{"formula": "tetragonal NiCoFe2", "sg": "P4/mmm", "xc": "MACE-MPA-0 (machine-learned potential)", "bulk modulus [GPa]": 156}
{"formula": "K3GaO3", "sg": "C2/m", "case": "Ba substituting for K (6-fold site), 1 in 12", "xc": "DFT (PBEsol)", "remark": "doubtful", "average distance from the impurity site to the 6 nearest atoms [Å]": 2.730}
{"formula": "trigonal NbS2", "sg": "P-3m1", "case": "2D form, 3 layers", "measured": "bulk NbS2 (phase not stated): band gap 0 eV (a metal, no gap)", "xc": "DFT (LDA)", "calculated energy gap [eV]": 0.0}
{"formula": "rhombohedral ZnK4P2", "sg": "R-3m", "case": "neutral Zn vacancy, 28-atom cell", "xc": "DFT (PBE)", "average displacement of first-nearest-neighbor atoms away from the defect site [Å]": -0.101, "greatest distance moved by any host atom [Å]": 0.147}
{"formula": "tetragonal K4OI2 (100)", "sg": "I4/mmm", "case": "5.4 Å film", "xc": "DFT (PBE)", "surface formation energy [J/m²]": 0.2}
{"formula": "rhombohedral ordered AlP0.5As0.25Sb0.25 (11-20)", "sg": "R3m", "case": "6.1 Å film", "xc": "DFT (LDA)", "remark": "doubtful: it includes the strain energy of another functional's geometry", "surface formation energy [J/m²]": 0.9}
{"formula": "orthorhombic TaZrHf2O8", "sg": "Amm2", "case": "neutral O vacancy (site 2 of 6), 24-atom cell, from the pure elements", "xc": "DFT (r2SCAN)", "remark": "doubtful: it includes the strain energy of another functional's geometry", "formation energy E_f [eV]": 4.6}
{"formula": "monoclinic ordered Mg0.4Zn0.6Te", "sg": "Cm", "xc": "DFT (PBEsol)", "unit-cell parameter a [Å]": 7.573, "lattice parameter b [Å]": 4.372, "cell length c [Å]": 18.28}
{"formula": "tetragonal ordered SrZr0.5Ti0.5O3 (100)", "sg": "I4/m", "case": "11.2 Å film", "xc": "DFT (PBEsol)", "CBM depth below vacuum [eV]": 3.2}
{"formula": "wurtzite HgTe", "case": "neutral Te vacancy, 36-atom cell, Hg-rich", "xc": "PET-OMat-S (machine-learned potential)", "formation energy E_f [eV]": 1.5}
{"formula": "tetragonal RhLaAs", "sg": "I41md", "xc": "DFT (PBEsol)", "DOS near EF (about ±0.4 eV) [states/eV per atom]": 0.583}
{"formula": "CuPt-ordered InGaAs2", "sg": "R3m", "case": "(11-20) surface, 8.3 Å film", "xc": "SCAN", "CBM depth below vacuum [eV]": 3.9}
{"formula": "tetragonal NiCoHfSi2", "sg": "I-4m2", "xc": "DFT (PBEsol)", "DOS near EF (about ±0.2 eV) [states/eV per atom]": 0.574, "spin polarization near EF [%]": 3.72, "maximum atom-resolved spin moment [μ_B]": 0.556}
{"formula": "PtPdSi2", "sg": "P21/m", "case": "neutral Pd interstitial, under -3% of biaxial strain in the (010) plane (on the ordered crystal's own axes), 32-atom cell, from the pure elements", "xc": "DFT (r2SCAN)", "remark": "doubtful: it includes the strain energy of another functional's geometry", "formation energy E_f [eV]": 2.2}
{"formula": "rhombohedral CrCl3", "case": "2D form, 2 layers", "measured": "CrCl3 (2D monolayer of edge-sharing CrCl6 octahedra, R-3): band gap 2.68 eV (monolayer, film, 4.3 K, scanning tunnelling spectroscopy)", "xc": "DFT (LDA)", "calculated energy gap [eV]": 1.5}
{"formula": "trigonal Al2Ga4N5P", "sg": "P3m1", "case": "Sn at the Al position (next to 4 N), 1 in 8", "xc": "DFT (LDA)", "DOS near EF (about ±0.4 eV) [states/eV per atom]": 0.092}
{"formula": "monoclinic MgGeO3", "sg": "C2/m", "measured": "MgGeO3 (ilmenite structure, R-3): longitudinal speed of sound 7.97 km/s (polycrystal), transverse speed of sound 4.21 km/s (polycrystal)", "xc": "rigid-ion Morse (force field)", "Hill shear modulus [GPa]": 66.73, "E_Hill [GPa]": 169.7, "ω_max(Γ) of the simulation cell [cm-1]": 886.1, "Poisson's ratio (Voigt–Reuss–Hill average)": 0.271, "polycrystalline P-wave velocity [km/s]": 6.997, "S-wave velocity of the polycrystalline material [km/s]": 3.919}
{"formula": "cubic AuRb (110)", "sg": "Pm-3m", "case": "17.8 Å film", "xc": "MACE-MPA-0 (machine-learned potential)", "surface formation energy [J/m²]": 0.2}
{"formula": "HPbOCl", "sg": "Pnma", "case": "Sb substituting for Pb, 1 in 8", "xc": "rev-vdW-DF2", "substitution energy [eV]": 1.9}
{"formula": "trigonal ordered Mg0.5Zn0.5O (11-20)", "sg": "P3m1", "case": "8.2 Å film", "xc": "DFT (r2SCAN)", "surface formation energy [J/m²]": 1.3}
{"formula": "orthorhombic MoNbN2", "sg": "Pmm2", "case": "W at the Nb position, 1 in 8", "xc": "r2SCAN+SOC", "remark": "doubtful: it includes the strain energy of another functional's geometry", "substitution energy [eV]": 2.3}
{"formula": "monoclinic Al9NbTi2", "sg": "C2/m", "xc": "DFT (r2SCAN)", "unit-cell parameter a [Å]": 13.79, "lattice parameter b [Å]": 5.407, "cell length c [Å]": 5.069}
{"formula": "tetragonal CuSnO2", "sg": "P4mm", "case": "2D form, 4 layers", "xc": "DFT (LDA)", "remark": "doubtful", "DOS near EF (about ±0.2 eV) [states/eV per atom]": 0.391}
{"formula": "GeSi5N8", "sg": "I-4", "case": "neutral Si vacancy (site 2 of 2), 28-atom cell", "xc": "TPSS", "calculated widest gap in the density of states around EF [eV]": 2.653, "calculated ε(lowest unoccupied) − ε(highest occupied) [eV]": 0.170}
{"formula": "cubic ordered Zn0.25Cd0.75Te", "sg": "P-43m", "xc": "DFT (PBE)", "V/N [Å³ per atom]": 34}
{"formula": "trigonal In3PAsSb (11-20)", "sg": "P3m1", "case": "8.9 Å film", "xc": "PBE+D3", "remark": "doubtful: it includes the strain energy of another functional's geometry", "surface formation energy [J/m²]": 0.6}
{"formula": "rhombohedral ordered Cd0.5Zn0.5Sn0.5Ge0.5O3", "sg": "R3", "xc": "DFT (PBE)", "me* [mₑ]": 0.18}
{"formula": "orthorhombic Zn2CdPdSc2", "sg": "Amm2", "xc": "PET-OMAD-S (machine-learned potential)", "E_f [eV/atom]": -0.5}
{"formula": "orthorhombic Sb2SSeI2", "sg": "Pmn21", "xc": "HSE06@PBE", "calculated widest gap in the density of states around EF [eV]": 2.093, "calculated ε(lowest unoccupied) − ε(highest occupied) [eV]": 2.093}
{"formula": "tetragonal ordered Ge0.5Si0.5O2 (110)", "sg": "I41md", "case": "8.6 Å film", "xc": "DFT (PBEsol)", "IP [eV]": 8.4}
{"formula": "trigonal Zn2CdSSe2 (11-20)", "sg": "P3m1", "case": "10.1 Å film", "xc": "PBEsol+D3", "CBM depth below vacuum [eV]": 3.8}
{"formula": "epsilon-InSe", "sg": "P-6m2", "case": "2D form, 3 layers", "xc": "HSE06@PBE", "IP [eV]": 5.8}